Calculated properties

Within GW (G₀W₀@r²SCAN), Sn2Ge5Se3Te4 (Cm) (+2% equibiaxial strain in (100)) is found to have a calculated lowest direct bandgap of 0.217 eV.
Within DFT-PBEsol, MgCu2SiSSe3 (Cm) ((001)-plane biaxial strain: +1.6%, cell clamped out of plane) is found to have a hole effective mass mh* harmonically averaged over directions of 0.379 m₀, a strain-induced change in total energy of 5.098 meV/atom and an average in-plane stress (σxx + σyy)/2 (tensile > 0) of 2.384 GPa.
Within HSE03, Sc5Co4Pb (P4/mmm) (remark: doubtful: it relaxed to a cell whose proportions differ from the given one's by over 8%) is found to have a net magnetic moment μ of 0.2 Bohr magnetons per atom.
Within DFT (LDA), Hf3In2 (R-3m) (pressure: 0.5 GPa) is found to have an electronic DOS in a window of about ±0.2 eV centered on the Fermi energy of 0.943 states/eV per atom.
Within r²SCAN+rVV10, Ge3Bi2Te6 (R-3m) is found to have a calculated energy gap of 0.7 eV. In the lab, Ge3Bi2Te6 (R-3m) shows a band gap of 0.24 eV (0 K, intrinsic conductivity against temperature).
HfNbCrN3 (C2/m) was studied in DFT-HSE06 (remark: not the ground state), where its calculated energy gap equals 0.0 eV.
Within DFT-PBEsol, LiNaBi2Se4 (P2/m) is found to have an effective mass of electrons of 0.17 m₀.
TiNbZn4 (F-43m) (-3% equibiaxial strain in (001)) was studied in DFT-r2SCAN, where its electronic DOS in a window of about ±0.2 eV centered on the Fermi energy equals 0.944 states/eV per atom, its strain-induced change in total energy equals 24.66 meV/atom and its average in-plane stress (σxx + σyy)/2 (tensile > 0) equals -9.054 GPa.
Within PET-OMat-S (machine-learned potential), CoAlPb (Pnma) is found to have a lowest zone-center optical phonon frequency (negative if imaginary) of 34.83 cm-1.
Within DFT (LDA), magnesium acetylide (MgC2) (P42/mnm) is found to have a mean atomic volume of 12 Å^3/atom.
Within PET-OMat-S (machine-learned potential), WPt7 (Fm-3m) is found to have an incompressibility of 250 GPa.
V3Se4 (P-1) (-1.5% uniaxial strain parallel to [001]) was studied in DFT-PBEsol, where its net magnetic moment μ equals 0.0 Bohr magnetons per atom.
Ti10Mn8FeRu (I4/mmm) was studied in DFT-r2SCAN (remark: doubtful), where its net magnetic moment μ equals 0.3 Bohr magnetons per atom.
Within DFT-PBEsol, La2Ni4ZnGa3 (P-4m2) is found to have a formation energy per atom of -0.5 eV/atom.
Within DFT-HSE06, Ba3N (Cmme) is found to have a mean atomic volume of 47 Å^3/atom.
Within DFT-PBEsol, NbMnNiAl (F-43m) (at the lattice parameters of NbMnIrAl) is found to have an incompressibility of 153 GPa.